Calculations on tetragonal PbTiO3 with GGA-PBEsol yield a volume of 12.6 Å³/atom. As measured, PbTiO3 (P4mm) has a volume of 12.62 Å³/atom (298 K, diffraction).
With PET-OMat-S (machine-learned potential), we obtain for In (I4/mmm, tetragonal) a volume of 27.5 Å³/atom. Measurements on In (I4/mmm) find a volume of 26.14 Å³/atom (diffraction).
Calculations on ordered Cd0.5Hg0.5Se0.5Te0.5 (P3m1, trigonal) (uniaxial [0001] strain of -1.5%) with GGA-PBEsol yield a volume of 31.3 Å³/atom.
Calculations on B5AlSb6 (P3m1, trigonal) with GGA-PBEsol yield a volume of 19.4 Å³/atom.
Calculations on NbHg (Pmma, orthorhombic) with SevenNet-l3i5 (machine-learned potential) (remark: doubtful: it relaxed to a cell whose proportions differ from the given one's by over 8%) yield a volume of 19.5 Å³/atom.
Calculations on BaCuF4 (Cmc2_1, orthorhombic) with GGA-PBE yield a volume of 15.2 Å³/atom. Experiment gives BaCuF4 (Cmc21) a volume of 14.46 Å³/atom (diffraction).
With PET-OMat-S (machine-learned potential), we obtain for η-Cu2In (at 2.5 GPa) a volume of 15.0 Å³/atom.
With GGA-PBE, we obtain for NiTi2 (Fm-3m) a volume of 16.7 Å³/atom. In experiments on NiTi2 (Fd-3m), the volume is 14.94 Å³/atom (diffraction).